compound; symmetry; system; theory; electron affinity [eV]; lab value
Ba2 Mg1 O3; C2/c, No. 15; (001) facet, t_film = 12.5 Å; DFT (PBEsol); 1.49; -
Cs1 F6 La1 Rb2; C2/m, No. 12; (010) facet, t_film = 10.5 Å; vdW-DF3-opt1; 2.32; -
lead(II) titanate; C2/m, No. 12; (010) facet, t_film = 7.6 Å; DFT (r2SCAN); 2.46; -
Cd1 S1 Se1 Zn1; Pm, No. 6; (010) facet, t_film = 18.1 Å; MS-PBEl; 3.91; -
Mg1 Pb1 S1 Se1; P-6m2, No. 187; (11-20) facet, t_film = 10.0 Å; DFT (LDA); 4.24; -
Au1 La1 O1; R-3m, No. 166; (11-20) facet, t_film = 8.1 Å; vdW-DF2; 2.82; -
Be2 Se1 Te1; I-42d, No. 122; (110) facet, t_film = 7.6 Å; HSE03; 3.32; -
Li2 O3 Ta1; C2/m, No. 12; (010) facet, t_film = 8.8 Å; DFT (LDA); 2.97; -
MgHgSe2; Cm; (010) surface, 10.7 Å film; hybrid DFT (HSE06); 4.15; -
Ag2 Sr1 Te2; I4/mmm, No. 139; (100) facet, t_film = 8.4 Å; hybrid DFT (HSE06); 3.36; -
chalcopyrite ZnSnN2; I-42d; (110) surface, 5.0 Å film; hybrid DFT (HSE06); 4.44; -
epsilon-InSe; P-6m2; sheet, 3 layers; r2SCAN+D3(BJ); 4.50; InSe (layered, R3m): electron affinity = 4.45 eV (few layers)